DFT results

Zn11Ni6Lu2 (R32) was studied in r2SCAN, where its volume equals 13.8 Å³ per atom. Within r2SCAN, Rh2InAl (Fm-3m) is found to have a volume of 14.9 Å³ per atom. Within HSE06, RbNaS (P4/nmm) is found to have a volume of 27.9 Å³ per atom. Experiment gives it a volume of 27.78 Å³/atom (diffraction). WAs2Te2 (P3m1) was studied in r²SCAN+D4, where its volume equals 26.2 Å³ per atom. Within r²SCAN+U, Fe2Ba3O7 (Ccce) is found to have a volume of 14.1 Å³ per atom. Within r2SCAN, Rh2Eu (Fd-3m) is found to have a volume of 18.2 Å³ per atom. When Rh2Eu (Fd-3m) is measured, the volume is 17.73 Å³/atom (diffraction). S4Br8B2 (C2) was studied in r²SCAN+D4, where its volume equals 31.6 Å³ per atom. Within r2SCAN, SrSn2Sb2 (R-3m) is found to have a volume of 32.8 Å³ per atom. NiPS (P2_1/c) was studied in r2SCAN, where its volume equals 15.5 Å³ per atom. In the lab, NiPS (P213) shows a volume of 14.16 Å³/atom (diffraction). LuLiTe2 (P-3m1) was studied in r²SCAN+rVV10, where its volume equals 27.4 Å³ per atom. Ga2CoGe (P4_2/mnm) was studied in r2SCAN, where its volume equals 15.6 Å³ per atom. Within r²SCAN+U, iron oxyfluoride (FeOF) (Cmmm) is found to have a volume of 11.0 Å³ per atom.